First-principles data

We ran DFT (PBEsol) on a (100)-oriented Lu4S5O surface [C2] (slab thickness = 19.6 Å) and found that its electron affinity χ is 3.24 eV.
We ran HSE06@PBE on a (001)-oriented GeSiO4 surface [P21] (slab thickness = 14.1 Å) and found that its electron affinity χ is 4.68 eV.
When a (11-20)-oriented Zn2SSe surface [R3m] (slab thickness = 5.8 Å) is calculated with HSE06@PBE, the electron affinity χ is 3.39 eV.
When a (11-20)-oriented InGaTe2 surface [R-3m] (slab thickness = 4.3 Å) is calculated with vdW-DF-cx, the electron affinity χ is 4.68 eV.
We ran DFT (PBE) on a (0001)-oriented beta-Sn3N4 surface (slab thickness = 6.9 Å) and found that its electron affinity χ is 5.55 eV.
When a freestanding sheet of BiSbSeTe2 [R3m] (2 ML) is calculated with HSE06@PBE (remark: doubtful), the electron affinity χ is 4.05 eV.
We ran HSE06@PBE on the (11-20) surface of CdHgS2 [R3m] (6.2 Å film) and found that its electron affinity χ is 4.13 eV.
When a freestanding sheet of MnReS4 [P-1] (thickness 1 layer) is calculated with PBE+D3(BJ), the electron affinity χ is 4.75 eV.
We ran PBE+D3 on a freestanding sheet of monoclinic InSe [C2/m] (2 ML) and found that its electron affinity χ is 3.96 eV. In the lab, InSe (layered, R3m) shows an electron affinity of 4.45 eV (few layers).
We ran DFT (PBE) on the (100) surface of AlGa2N3 [Imm2] (4.7 Å film) and found that its electron affinity χ is 3.97 eV.
We ran PBE+D3(BJ) on the (110) surface of MgO [Fm-3m] (4.5 Å film) and found that its electron affinity χ is 3.23 eV. Measurements on MgO (Fm-3m) find an electron affinity of 1 eV.
When a freestanding sheet of 2H-WSSe [P63mc] (thickness 1 layer) is calculated with PBE0@PBE (remark: doubtful), the electron affinity χ is 2.64 eV.
We ran HSE06+D3(BJ) on a (010)-oriented In3Al2As4Sb surface [Cm] (slab thickness = 6.4 Å) and found that its electron affinity χ is 4.56 eV.
We ran HSE06@PBE on a (100)-oriented YTaO4 surface [P21] (slab thickness = 5.1 Å) and found that its electron affinity χ is 3.20 eV.
When a (110)-oriented thortveitite-type In2Ge2O7 surface [C2/m] (slab thickness = 5.3 Å) is calculated with hybrid DFT (HSE06), the electron affinity χ is 5.45 eV.
We ran optB88-vdW on the (11-20) surface of SnGeSeTe [R3m] (6.3 Å film) and found that its electron affinity χ is 4.41 eV.
We ran DFT (PBE) on a sheet of Mo2Se3Te (remark: doubtful) and found that its electron affinity χ is 3.69 eV.
We ran DFT (r2SCAN) on a (11-20)-oriented CdMgTe2 surface [P3m1] (slab thickness = 9.3 Å) and found that its electron affinity χ is 3.50 eV.
When a (010)-oriented Al5PAs3Sb surface [Imm2] (slab thickness = 8.2 Å) is calculated with hybrid DFT (HSE06), the electron affinity χ is 3.99 eV.
When a freestanding sheet of InGaS2 [P3m1] (thickness 1 layer) is calculated with HSE06@PBE (remark: doubtful), the electron affinity χ is 3.89 eV.
When a (010)-oriented SnGe2Se3 surface [Cm] (slab thickness = 6.0 Å) is calculated with DFT-LDA, the electron affinity χ is 4.29 eV.
We ran WC on a freestanding sheet of CrI3 and found that its electron affinity χ is 4.34 eV.
We ran rev-vdW-DF2 on a sheet of GeSb2Se2Te2 [R3m] (1 layer) (remark: doubtful) and found that its electron affinity χ is 5.22 eV.
When a freestanding sheet of GaSBr is calculated with DFT (PBEsol), the electron affinity χ is 4.89 eV.
When a (110)-oriented WSiO4 surface [I41md] (slab thickness = 6.5 Å) is calculated with DFT (PBEsol), the electron affinity χ is 4.46 eV.
We ran DFT (PBEsol) on a (11-20)-oriented Mg3SSe2 surface [P3m1] (slab thickness = 8.3 Å) and found that its electron affinity χ is 3.44 eV.
We ran TPSS on a (100)-oriented TiBrCl surface [P4/nmm] (slab thickness = 11.5 Å) and found that its electron affinity χ is 3.64 eV.
When a (11-20)-oriented AgAlTe2 surface [P3m1] (slab thickness = 4.4 Å) is calculated with DFT (PBE), the electron affinity χ is 3.28 eV.
When a (100)-oriented Ga4AlN5 surface [I-4] (slab thickness = 10.6 Å) is calculated with DFT (PBE), the electron affinity χ is 5.47 eV.
We ran r2SCAN+D3(BJ)-ATM on a (100)-oriented Sr2ZrTiO6 surface [I4/m] (slab thickness = 11.1 Å) and found that its electron affinity χ is 2.94 eV.
We ran HSE03 on a (110)-oriented zinc-blende GaAs surface [F-43m] (slab thickness = 8.0 Å) and found that its electron affinity χ is 3.82 eV. As measured, the (110) surface of GaAs (F-43m) has an electron affinity of 4.07 eV (single crystal, (110) face, photoelectric threshold minus gap).
We ran DFT (PBEsol) on the (11-20) surface of w-BN [P63mc] (12.8 Å film) and found that its electron affinity χ is 2.80 eV. As measured, BN (cubic, F-43m) has an electron affinity of -0.3 eV.